With HSE06@PBE, we obtain for LiCdP (F-43m) (on the lattice of LiZnP) a calculated band gap of 1.69 eV. As measured, unstrained LiCdP (half-Heusler, F-43m) has a band gap of 1.3 eV. With WC, we obtain for boron nitride (P63/mmc) a calculated band gap of 3.51 eV. In experiments on it, the band gap is 5.9 eV (h-BN, approximate). With r2SCAN+rVV10, we obtain for TiNb2S4Se2 (P-3m1) a calculated band gap of 0.00 eV. With mBJ, we obtain for SnSiO4 (C2) (-1.2% biaxial strain in the (010) plane) a calculated band gap of 4.62 eV. Calculations on Cd4ZnTe5 (Cm) (-1.5% biaxial strain in the (001) plane) with GGA-PBEsol yield a calculated band gap of 0.73 eV. Experimentally, unstrained Cd4ZnTe5 (alloy, F-43m) has a band gap of 1.57 eV (300 K, optical transmission cut-on). With GW (G₀W₀@PBE), we obtain for lead metastannate (Pm-3m) (on the lattice of PbTiO3) a calculated band gap of 3.98 eV. In the lab, unstrained PbSnO3 (Fd-3m) shows a band gap of 2.8 eV (powder, UV-vis diffuse reflectance). With GGA-PBEsol, we obtain for Cr2OTeBr2 (Pmm2) a calculated band gap of 0.00 eV. Calculations on YCl3 (Pm-3m) with HSE yield a calculated band gap of 5.35 eV. Calculations on Ba2ZrTiO6 (P4mm) (-1% biaxial strain in the (001) plane) with GGA-PBE yield a calculated band gap of 2.37 eV. Experiment gives unstrained Ba2ZrTiO6 (alloy, Pm-3m) a band gap of 3.3 eV (diffuse reflectance). With GGA-PBE, we obtain for Li8HfO6 (R-3) (+2% uniaxial strain along [0001]) a calculated band gap of 5.39 eV. Calculations on WMn2Al (Fm-3m) with PW91 yield a calculated band gap of 0.00 eV. With GFN1-xTB (tight binding), we obtain for a sheet of WMo2S4TeSe (+3% biaxial strain in its plane) a calculated band gap of 1.10 eV. With HSE, we obtain for a 2D form of WMoS4 (-0.75% biaxial strain in its plane) a calculated band gap of 2.33 eV. Calculations on ZnSe (P63mc) (on the lattice of MnSe) with GGA-PBE yield a calculated band gap of 0.81 eV. When unstrained ZnSe (wurtzite, P63mc) is measured, the band gap is 2.83 eV (300 K, direct). Calculations on Zn2As3I (C2/c) (+0.75% uniaxial strain along [010]) with GLLB-SC yield a calculated band gap of 1.54 eV. Calculations on NaLiTiMoO6 (R3) with GW (G₀W₀@PBEsol) yield a calculated band gap of 3.81 eV. Calculations on wurtzite gallium(III) phosphide with GW (G₀W₀@PBEsol) yield a calculated band gap of 2.07 eV. Experimentally, GaP (wurtzite, P63mc) has a band gap of 2.13 eV (nanostructure, 4 K). Calculations on Sb2Se2Te (R-3m) (+2% biaxial strain in the (0001) plane, other dimensions held) with HSE06@PBE yield a calculated band gap of 0.53 eV. With GLLB-SC, we obtain for GeSi5 (C2/m) (+2% uniaxial strain along [010]) a calculated band gap of 0.72 eV. Calculations on LiYZn6P5 (I4mm) with GGA-PBE yield a calculated band gap of 0.00 eV. Calculations on CePd2Ga2 (P4/nmm) with GGA-PBEsol yield a calculated band gap of 0.00 eV. Calculations on Cs2GeCl3I3 (R3m) (-0.75% uniaxial strain along [0001]) with HSE yield a calculated band gap of 1.10 eV. With rev-vdW-DF2, we obtain for germanium(II) fluoride (P212121) a calculated band gap of 4.12 eV. With LAK, we obtain for SnGeO4 (Pmn21) (+2% biaxial strain in the (010) plane) a calculated band gap of 1.35 eV. Calculations on Li2TaNbO6 (R3) (+1.5% biaxial strain in the (11-20) plane) with GGA-PBE yield a calculated band gap of 3.43 eV. With HSEsol, we obtain for a sheet of BiCl3 a calculated band gap of 4.31 eV. Calculations on Ta (Im-3m) (+3.38% shear strain between [110] and [001]) with GGA-PBE yield a calculated band gap of 0.00 eV. As measured, unstrained Ta (Im-3m) has a band gap of 0 eV (a metal, no gap). With SCAN, we obtain for AuAg2Sn (Pmm2) (-0.8% biaxial strain in the (010) plane) a calculated band gap of 0.00 eV. With GFN1-xTB (tight binding), we obtain for SnSi4C5 (P3m1) (+1% biaxial strain in the (11-20) plane) a calculated band gap of 1.95 eV. Calculations on 4H-SiC (P63mc) with HSE06@PBE yield a calculated band gap of 3.20 eV. In the lab, SiC (P63mc) shows a band gap of 3.3 eV (4H). With PW91, we obtain for MoSSe (P-3m1) a calculated band gap of 0.66 eV. Experiment gives MoSSe (P3m1) an optical gap of 1.78 eV (film, 1 layer, 0 K, photoluminescence of the neutral exciton). With B3LYP, we obtain for SnGe3Se4 (C2/m) a calculated band gap of 0.21 eV.